Task: estimate the EAM (force field) result for hexagonal WMoCo₆ (space group P6̄m2) (-1% uniaxial strain along [11-20]).
Answer: volume 12.3 Å³ per atom

Q: What does PBEsol give for tetragonal PtPb₂ (space group I4/mcm)?
A: The volume is 23.2 Å³ per atom.

Q: What does SevenNet-l3i5 (machine-learned potential) give for cubic In₂O (space group Pn3̄m)?
A: The volume is 20.4 Å³ per atom.

Task: estimate the PBEsol result for cubic K₂AgMnF₆ (space group Fm3̄m).
Answer: volume 15.3 Å³ per atom

Q: What does SevenNet-l3i5 (machine-learned potential) give for orthorhombic ZrTi₃O₈ (space group C222)?
A: The volume is 12.5 Å³ per atom.

Task: estimate the PET-MAD-S 1.6+D3(BJ) (machine-learned potential) result for chalcopyrite CuGaSe₂.
Answer: volume 21.5 Å³ per atom
When it is measured, the volume is 21.76 Å³/atom (293 K, diffraction).

Task: estimate the LDA result for tetragonal GeO₂ (space group I4̄m2).
Answer: volume 16.2 Å³ per atom
Experiment gives GeO2 (P42/mnm) a volume of 9.20 Å³/atom (diffraction).

Task: estimate the EAM (force field) result for monoclinic CuZr (space group Cm) (remark: doubtful: it relaxed to a cell whose proportions differ from the given one's by over 8%).
Answer: volume 18.2 Å³ per atom

Q: What does PET-MAD-S 1.6+D3(BJ) (machine-learned potential) give for cubic HgSO₄ (space group F4̄3m) (at 2 GPa)?
A: The volume is 23.9 Å³ per atom.
Measurements on HgSO4 (Pmn21) at ambient pressure find a volume of 12.65 Å³/atom (diffraction).

Task: estimate the PBE result for L10 PtZn (at 6 GPa).
Answer: volume 14.2 Å³ per atom
When PtZn (P4/mmm) at ambient pressure is measured, the volume is 14.40 Å³/atom (diffraction).

Task: estimate the PBE result for rhombohedral V₂Ag₄GaSi (space group R3̄m).
Answer: volume 16.4 Å³ per atom

Task: estimate the LDA result for trigonal AlCoTeSe (space group P3m1).
Answer: volume 18.0 Å³ per atom

Task: estimate the PBE+D3(BJ) result for kochkarite (PbBi4Te7) (space group P-3m1) (-1.5% biaxial strain in the (0001) plane).
Answer: volume 32.9 Å³ per atom

Task: estimate the PBEsol result for tetragonal SrBaTi₂O₆ (space group P4/mmm).
Answer: volume 12.2 Å³ per atom

Task: estimate the PBEsol result for B2 CoFe (-3% biaxial strain in the (001) plane).
Answer: volume 10.7 Å³ per atom
In the lab, unstrained CoFe (Pm-3m) shows a volume of 11.66 Å³/atom (diffraction).

Q: What does r²SCAN give for orthorhombic TaWMo₂N₄ (space group Pmm2)?
A: The volume is 10.3 Å³ per atom.

Task: estimate the GFN1-xTB (tight binding) result for rhombohedral Ge₇Si₃ (space group R3m) (at 1 GPa).
Answer: volume 23.3 Å³ per atom

Q: What does PET-MAD-S 1.6 (machine-learned potential) give for B5AlN6 (space group R3) (+1% uniaxial strain along [0001])?
A: The volume is 6.6 Å³ per atom.

Q: What does PBE give for trigonal Si₆GeC₅ (space group P31m) (+2% biaxial strain in the (0001) plane)?
A: The volume is 12.4 Å³ per atom.

Task: estimate the MACE-MPA-0 (machine-learned potential) result for rhombohedral TiWN₂ (space group R3̄m) (at 1.5 GPa).
Answer: volume 9.8 Å³ per atom

Task: estimate the PBEsol result for Au2CuSn3 (space group P63/mmc) (-2.25% biaxial strain in the (0001) plane).
Answer: volume 20.5 Å³ per atom

Task: estimate the PBE result for cubic InAlO₃ (space group Pm3̄m).
Answer: volume 10.2 Å³ per atom

Q: What does PBE give for tetragonal Hf₃ZrO₈ (space group P4̄2m) (+1% uniaxial strain along [001])?
A: The volume is 11.4 Å³ per atom.

Q: What does PBE+U give for colquiriite-type LiCaFeF₆?
A: The volume is 12.8 Å³ per atom.